Computed values

Compound, Symmetry, Case, Theory, Remark, Result, measured
TiZr3O8, I-42m, "neutral Va_Zr defect (8-fold site), simulation box of 24 atoms", DFT-PBEsol, -, total spin moment per cell 4 Bohr magnetons; max. atomic spin moment ms 0.488 Bohr magnetons, -
ReMo2WS8, Pm, "nanosheet, layer count 2", PBE+D3(BJ), -, work function Φ 4.1 eV, -
MoIn2O6 (001), P4_2/mnm, d_slab = 4.8 Å, DFT-PBE, -, γ_surf 1.3 J/m², -
ReNbSi, P31m, "Sb_Si defect (6-fold site), substituted fraction x = 1/9", r²SCAN+SOC, doubtful: it includes the strain energy of another functional's geometry, substitution energy E_sub 2.9 eV, -
MoWSi4 (100), C2/m, d_slab = 11.7 Å, DFT-PBE, -, work function Φ 4.5 eV, -
WMoSe4, P-6m2, "neutral Se-on-Mo antisite, 24-atom cell, from the pure elements", MACE-MPA-0+D3(BJ) (machine-learned potential), -, formation energy E_f 3.9 eV, -
ZnGePAs, R3m, -, PET-MAD-S 1.6 (machine-learned potential), -, V/N 21 Å3/atom, -
monoclinic KO3Cl, -, -, PBEsol+D3(BJ), -, formation energy per atom -0.9 eV/atom, "formation enthalpy -397.7 kJ/mol, or -0.8244 eV/atom (298.15 K, National Bureau of Standards evaluation of thermochemical measurements)"